Relaxed structures from a DFT study of SnO2 (P42/mnm) with As on 2.08% of the Sn sites (5.7×10²⁰ cm⁻³); periodic array of neutral dopants, at the undoped r2SCAN lattice

They can include metastable forms, forms that only their symmetry keeps from distorting, and reference structures, such as a clean host or a free molecule. Many lattices were held, and may come from another functional.

A doped cell (1 As, 96 O and 47 Sn atoms), relaxed in r2SCAN on the undoped crystal's lattice:
144
Lattice="-9.5187 9.5187 0 -9.5187 -9.5187 0 9.5187 0 9.6027" pbc="T T T"
O -8.172 -8.172 0
O -10.982 -6.197 0
O -6.248 -6.248 0
Sn -4.759 -4.759 0
Sn -9.519 -4.75 0
O -12.822 -3.303 0
O -8.062 -3.304 0
O -3.27 -3.27 0
O -15.715 -1.464 0
O -10.973 -1.454 0
O -6.214 -1.457 0
O -1.347 -1.347 0
Sn -14.269 -0.001 0
Sn -9.519 0 0
Sn -4.769 0.001 0
As 0 0 0
O -12.823 1.457 0
O -8.064 1.454 0
O -3.322 1.464 0
O -10.975 3.304 0
O -6.215 3.303 0
Sn -9.518 4.75 0
Sn -4.759 4.759 0
O -8.055 6.197 0
O -0.872 0.872 1.434
O -8.646 8.646 1.434
Sn -7.162 -7.162 1.597
O -8.6 -5.699 1.591
O -10.441 -3.834 1.605
O -5.682 -3.836 1.595
Sn -11.897 -2.378 1.602
Sn -7.141 -2.377 1.603
Sn -2.357 -2.357 1.597
O -13.352 -0.922 1.605
O -8.595 -0.924 1.607
O -3.82 -0.918 1.591
O -15.217 0.918 1.591
O -10.442 0.924 1.607
O -5.685 0.922 1.605
Sn -11.896 2.377 1.603
Sn -7.141 2.378 1.602
Sn -2.377 2.377 1.58
O -13.355 3.836 1.595
O -8.597 3.834 1.605
O -3.832 3.832 1.601
O -10.437 5.699 1.591
O -5.686 5.686 1.601
Sn -7.141 7.141 1.58
O -6.221 -6.221 3.192
Sn -9.514 -4.762 3.199
Sn -4.759 -4.759 3.202
O -8.062 -3.305 3.205
O -3.297 -3.297 3.192
O -10.973 -1.454 3.208
O -6.213 -1.457 3.205
O -1.443 -1.443 3.193
Sn -14.281 0.005 3.199
Sn -9.519 0 3.215
Sn -4.757 -0.005 3.199
Sn 0 0 3.16
O -3.264 1.424 3.179
O 1.443 1.443 3.193
O -12.824 1.457 3.205
O -8.064 1.454 3.208
O -10.975 3.305 3.205
O -6.213 3.305 3.199
O -1.424 3.264 3.179
Sn -9.523 4.762 3.199
Sn -4.759 4.759 3.196
O -3.305 6.213 3.199
O -8.095 6.254 3.179
O -6.254 8.095 3.179
O -5.677 -8.588 4.804
Sn -7.136 -7.136 4.801
Sn -2.375 -7.143 4.809
O -8.588 -5.677 4.804
O -3.832 -5.687 4.808
O -5.687 -3.832 4.808
O -0.931 -3.842 4.804
Sn -7.143 -2.375 4.809
Sn -2.383 -2.383 4.801
Sn 2.375 -2.375 4.794
O -8.597 -0.922 4.829
O -3.842 -0.931 4.804
O 0.922 -0.922 4.773
O -10.44 0.922 4.829
O -5.677 0.931 4.799
O -0.922 0.922 4.773
Sn -7.136 2.383 4.801
Sn -2.375 2.375 4.794
O -8.588 3.842 4.799
O -3.832 3.832 4.795
O -5.687 5.687 4.795
O -0.931 5.677 4.799
Sn -2.383 7.136 4.801
O -3.842 8.588 4.799
O -3.264 -8.095 6.424
O -1.424 -6.254 6.424
O -6.213 -6.213 6.403
Sn -4.759 -4.759 6.407
Sn 0.005 -4.762 6.404
O -8.095 -3.264 6.424
O -3.305 -3.305 6.403
O 1.457 -3.305 6.397
O -1.454 -1.454 6.394
O 3.305 -1.457 6.397
O -10.962 -1.443 6.41
O -6.254 -1.424 6.424
Sn -9.519 0 6.442
Sn -4.762 0.005 6.404
Sn 0 0 6.387
Sn 4.762 -0.005 6.404
O -8.076 1.443 6.41
O -3.305 1.457 6.397
O 1.454 1.454 6.394
O -6.221 3.297 6.41
O -1.457 3.305 6.397
Sn -4.759 4.759 6.401
Sn -0.005 4.762 6.404
O -3.297 6.221 6.41
Sn -2.377 -7.141 8.022
O -3.832 -5.686 8.002
O 0.918 -5.699 8.011
O -5.686 -3.832 8.002
O -0.922 -3.834 7.998
O 3.836 -3.836 8.008
Sn -7.141 -2.377 8.022
Sn -2.378 -2.378 8.001
Sn 2.377 -2.377 8
O -3.834 -0.922 7.998
O 0.924 -0.924 7.996
O 5.699 -0.918 8.011
O -5.699 0.918 8.011
O -0.924 0.924 7.996
O 3.834 0.922 7.998
Sn -7.162 2.357 8.005
Sn -2.377 2.377 8
Sn 2.378 2.378 8.001
O -3.836 3.836 8.008
O 0.922 3.834 7.998
O -0.918 5.699 8.011
Sn -2.357 7.162 8.005
O -0.872 -8.646 8.169
O -8.646 -0.872 8.169
